Computed values

crystal & symmetry & method & computed energy gap [eV] & experiment \\
\hline
sodium barium arsenide (NaBaAs) & #129 & HSE & 1.0 & - \\
lithium europium platinum phosphide (LiEuPt₂P₂) & #164 & r²SCAN & 0.0 & - \\
iridium zinc boride (Ir₄ZnB₃) & #38 & r²SCAN & 0.0 & - \\
iridium beryllium silicide (Ir₂BeSi) & #225 & r²SCAN & 0.0 & - \\
barium silver sulfide (Ba₃Ag₄S₅) & #2 & r2SCAN+rVV10 & 1.2 & - \\
Tl2TeI6 & P21/c & HSE & 2.1 & optical gap = 1.47 eV (optical) \\
MgNb4Sn2Si & I4/mcm & r²SCAN & 0.0 & - \\
CuAlS2 & Cmmm & HSE06+D3 & 2.9 & CuAlS2 (I-42d): band gap = 3.46 eV \\
Ta₂VO₆(AsO₄) & #14 & r2SCAN+rVV10 & 3.1 & - \\
potassium calcium iodide (KCaI₃) & #63 & r2SCAN+rVV10 & 4.0 & - \\
TlCu3S2 & P-3m1 & r2SCAN+rVV10 & 0.7 & - \\
bismuth oxide (Bi₂O₃) & #164 & r2SCAN+rVV10 & 1.4 & Bi2O3 (P21/c): band gap = 2.8 eV (approximate) \\